* BeO (space group P42/mnm): r²SCAN0 calculated smallest direct gap 10.60 eV, theoretical density 2.97 g/cm³ [expt.: density = 2.69 g/cm³ (rutile, high-temperature form, above about 2050 C); BeO (wurtzite, P63mc): band gap = 10.6 eV]
* potassium tetrachromate (space group C2): HSE06 calculated smallest direct gap 3.35 eV
* CaFeO₂Br (space group P4/nmm): r²SCAN+rVV10 calculated smallest direct gap 0.70 eV
* stannite copper magnesium tin selenide: HSEsol calculated smallest direct gap 1.04 eV, theoretical density 5.18 g/cm³, energy relative to competing phases 1 meV per atom [expt.: density = 5.197 g/cm³ (tetragonal, polycrystal, calculated from X-ray cell)]
* Ag2BaSnSe4 (space group I222): HSE06 calculated smallest direct gap 1.23 eV
* Cs2Zn3S4 (space group Ccce): HSE06 calculated smallest direct gap 3.88 eV, theoretical density 4.14 g/cm³, energy relative to competing phases -29 meV per atom [expt.: Cs2Zn3S4 (Cs2Mn3S4 type, Ibam): density = 4.22 g/cm³ (directly measured density)]
* cesium hexafluoroantimonate (space group Fm3̄m): HSE06 calculated smallest direct gap 8.12 eV
* CsMn₄As₃ (space group P4/mmm): r²SCAN+rVV10 calculated smallest direct gap 0.61 eV